Formula & Space group & System & Theory & Remark & Mean atomic volume [Å³/atom] & lab value \\
\hline
Ag5NI2 & R-3m & - & r2SCAN & - & 22.8 & - \\
SrBiO2I & Cmcm & -1% biaxial strain in the (010) plane & SevenNet-0 (machine-learned potential) & - & 23.8 & unstrained SrBiO2I (Cmcm): volume 22.80 Å³/atom (diffraction) \\
Sn2Hg6Se5Te3 & Pm & - & rVV10 & - & 27.6 & - \\
Hf2TaNbN4 & P3m1 & P3m1-ordered, unlike-pair fraction 10% & r2SCAN & - & 11.1 & - \\
GeSi3 & P-6m2 & (11-20) biaxial strain, ε = +1.5% & PET-OMAD-S (machine-learned potential) & - & 21.0 & - \\
Hf2Zr3CN4 & R-3m & (0001) biaxial strain, ε = -1% & PBEsol & - & 11.7 & - \\
TiZr3O8 & C222 & - & PBE & - & 13.8 & - \\
Hg2ZnTe3 & C2 & - & PBEsol & - & 28.5 & - \\
hcp ruthenium & - & - & WC & - & 13.5 & volume 13.57 Å³/atom (diffraction) \\
Pb3SnTi2O9 & Cm & +1% [010] uniaxial strain & LDA & doubtful: the cell may not be fully relaxed & 12.5 & - \\
GeSi2N4 & P21/m & -2% biaxial strain in the (001) plane & PBEsol & - & 10.9 & - \\
TiMoN & I-4m2 & - & r2SCAN & - & 11.9 & - \\
HfSiC2 & P63mc & - & PBEsol & - & 13.0 & - \\
KMn2F7 & Cmmm & - & PBE+U & - & 14.7 & - \\
In2GaAl2N5 & R3m & (0001) biaxial strain, ε = -1.2% & PBEsol & - & 12.4 & - \\
YSc6N7 & C2/m & +2% biaxial strain in the (010) plane & TPSS & - & 12.3 & - \\
VSnS4 & Cmmm & at 0.5 GPa & PBEsol & - & 20.1 & - \\
CuPt-type InGaP2 & - & at 0.5 GPa & MACE-MPA-0 (machine-learned potential) & - & 23.7 & - \\
VMoC & P3m1 & (11-20) biaxial strain, ε = +0.5% & r2SCAN & - & 11.7 & - \\
VAsCl & Amm2 & (100) biaxial strain, ε = -4.5% & PBE+D3(BJ) & - & 16.4 & - \\
WNb2 & P-3m1 & - & PET-OMAD-S (machine-learned potential) & - & 16.8 & - \\
rock-salt lanthanum phosphide & - & (001) biaxial strain, ε = -3% & PBE & - & 26.3 & unstrained LaP (Fm-3m): volume 27.34 Å³/atom (diffraction) \\
Ta2O5 (tantalum pentoxide) & C2/m & -1.6% [010] uniaxial strain & PET-MAD-S 1.6 (machine-learned potential) & - & 17.6 & unstrained Ta2O5 (Pmmm): volume 12.73 Å³/atom (diffraction) \\
Ba2TiVS6 & P-3m1 & +1% biaxial strain in the (0001) plane & PBE & - & 23.0 & - \\